First-principles data

DFT-r2SCAN run on CrSb2S4Br in C2/m, no. 12 finished: volume per atom = 24 A^3/atom
linear response in r2SCAN run on In6La5Sr in Immm, no. 71 finished: electron-phonon coupling strength = 0.45
DFT-r2SCAN run on Nb5Sr2O9 in P4/mmm, no. 123 finished: root mean square Fermi velocity = 5.72 10⁵ m/s
AMSET without the carriers' screening of phonons (r2SCAN's bands fitted to HSE06's, with spin-orbit coupling) run on Mg2SnSiP4 in I-4 finished: Fröhlich scattering fraction for holes in the impurity-free crystal at 900 K = 82 %, best-to-worst-axis S²σ ratio at 900 K from AMSET, at the hole concentration that maximises the best-axis S²σ = 1.3, maximum p-type power factor along the best axis at 900 K from AMSET = 28.3 μW/(cm K²), AMSET electrical conductivity at 900 K for a hole concentration of 10¹⁹ cm⁻³ = 11 S/cm, μ_p from AMSET at 900 K and 10¹⁹ holes/cm³ = 7 cm²/(V s)
the Boltzmann equation for a metal (on r2SCAN's electron-phonon coupling, with PBEsol's spin-orbit correction) run on PtScGe in Pnma, no. 62 finished: electronic mean free path ℓ at room temperature from r²SCAN, with any spin–orbit coupling correction included = 5.6 nm, r2SCAN electron-phonon resistivity at room temperature, SOC-corrected where applicable = 38.67 μΩ-cm, electrical resistivity of a square nanowire 8 nm wide at room temperature (r2SCAN, with any SOC correction) = 35.0 μΩ-cm, electron transport relaxation time τ_tr at room temperature (Drude model, r2SCAN, incl. any SOC correction) = 9.6 fs, ratio of worst-direction to best-direction resistivity in r2SCAN, after any SOC correction = 2.48, ρ_ph(300 K) along the best-conducting direction (r2SCAN, SOC-corrected where applicable) = 23.72 μΩ-cm
Boltzmann equation in the hybrid HSE06 run on SnAlAgTe4 in I-4, no. 82 finished: κ_C/(κ_P + κ_C) at room temperature (phonon BTE, HSE06) = 1.86 %, κ_lat anisotropy (most conductive over least conductive direction) at room temperature in HSE06 = 1.18, HSE06 lattice thermal conductivity along the least conductive direction at room temperature = 2.16 W/(m K), mean fractional phonon linewidth ⟨Γ/ω⟩ at room temperature from HSE06 = 1.8 %, average lattice thermal conductivity at room temperature from the Boltzmann transport equation (HSE06) = 2.29 W/(m K)
phonons alone in r2SCAN, at 300 K run on NiPd3Si4 in P21/m finished: r2SCAN electron mean free path at room temperature = 9.0 nm
Meep, on r2SCAN with the gap of HSE06 run on Sc2GeO5 in C2/c finished: wire-grid extinction ratio (ER) at λ = 193 nm = 1.7 dB, WGP transmittance at 193 nm = 87 %
DFT-r2SCAN run on Zr3Ba4O10 (001) surface in I4/mmm, no. 139 finished: valence band maximum below the vacuum level = 4.1 eV
DFT-r2SCAN run on tetragonal sodium thiophosphate in P-42_1c, no. 114 finished: volume per atom = 21 A^3/atom; vs expt.: volume 21.44 Å³/atom (300 K, diffraction)
DFT-r2SCAN run on Ni2NaO3 in P-3m1, no. 164 finished: formation energy per atom = -1.3 eV/atom
PBEsol, with HSE06's band energies run on Ag2Cu2TiS4 in I-42m (remark: not converged) finished: electron mobility μ_n parallel to c (tetragonal, trigonal or hexagonal symmetry) = 52 cm²/(V s), μ_amb = 50 cm²/(V s)
DFT-r2SCAN run on Ti3W2O12 in Pbcn, (110) surface finished: surface formation energy = 0.8 J/m²
DFT-r2SCAN run on Zr4Ga2S in Pbam finished: calculated band gap E_g = 0.0 eV
r2SCAN, harmonic run on MgZn7Se8 in C2 finished: largest phonon wavenumber at the r2SCAN level = 310 cm^-1, r2SCAN frequency of the softest cell-doubling mode (imaginary shown as negative) = 32 cm^-1, r2SCAN upper-to-lower edge frequency ratio of the lowest phonon band gap (1 if no gap) = 1.208
DFT-r2SCAN run on Al3BN4 in Pmn2_1, no. 31 finished: ε_s = 9
DFT-r2SCAN run on Sc2Co in I4/mcm, (312) surface finished: surface formation energy = 1.3 J/m²
DFT-r2SCAN run on Ni2Hf3Si3 in Cmcm, no. 63 finished: formation energy per atom = -0.9 eV/atom
DFT-r2SCAN run on Ir2CaGe2 (105) surface in I4/mmm, no. 139 finished: surface formation energy = 1.2 J/m²
DFT-r2SCAN run on Ga2SrTe4 in Cccm, no. 66 finished: volume per atom = 34 A^3/atom; vs expt.: volume 32.54 Å³/atom (diffraction)
DFT-r2SCAN run on vanadium pentoxide in P4/n, no. 85 finished: volume per atom = 13 A^3/atom; vs expt.: V2O5 (Pmmn): volume 12.65 Å³/atom (diffraction)
MPB, on r2SCAN with the gap of HSE06 run on ordered Ga0.5Al0.5N in Pmc2_1, no. 26 finished: smallest distance between the centers of two waveguides for 450 nm light = 692 nm
DFT-r2SCAN run on Pt3Ta (001) surface in Pmmn, no. 59 finished: work function φ = 5.2 eV
DFT-HSE06 run on Mg30CuBiO32 in P4/mmm, no. 123 finished: total magnetic moment per atom = 0.0 μB per atom